Simulation summary

MgCdHg2Se4 in I-42m by HSE06 hybrid DFT => atomic volume 28.6 Å^3/atom
orthorhombic MnFe₅GeGa in Amm2, under uniaxial strain of +1% in the [010] direction by MACE-MPA-0 (machine-learned potential) => atomic volume 12.2 Å^3/atom
orthorhombic manganese tetraboride in Pnnm, under uniaxial strain of +0.75% in the [100] direction by PET-OMat-S (machine-learned potential) => atomic volume 7.2 Å^3/atom; vs measured: unstrained MnB4 (C2/m): volume = 7.33 Å³/atom (diffraction)
monoclinic Ni₃Sn₄ in C2/m, under uniaxial strain of -3.6% in the [100] direction by r2SCAN meta-GGA => atomic volume 17.5 Å^3/atom; vs measured: unstrained Ni3Sn4 (C2/m): volume = 17.86 Å³/atom (diffraction)
hexagonal YZn₂Al in P6₃/mmc by PET-MAD-S 1.6 (machine-learned potential) => atomic volume 19.1 Å^3/atom
rhombohedral Zr₃TaNb₈ in R3m by DFT (PBEsol) => atomic volume 19.1 Å^3/atom
trigonal HfNb₃Si₂C₆ in P3m1 by DFT (PBEsol) => atomic volume 13.0 Å^3/atom
La2BiO2 in I4/mmm by r2SCAN meta-GGA => atomic volume 23.6 Å^3/atom
tetragonal UAg₂Si₂ in I4/mmm by MACE-MPA-0 (machine-learned potential) => atomic volume 18.5 Å^3/atom
tetragonal Nb₄Cd₃ in I4/mmm by r2SCAN meta-GGA => atomic volume 19.5 Å^3/atom
HfIrAg in Cmcm by r2SCAN meta-GGA => atomic volume 17.6 Å^3/atom
C10H4Cl2N2S in P-1, at 1.5 GPa by r²SCAN+D3(BJ) => atomic volume 11.4 Å^3/atom; vs measured: C10H4Cl2N2S (P-1) at ambient pressure: volume = 13.25 Å³/atom (299 K, diffraction)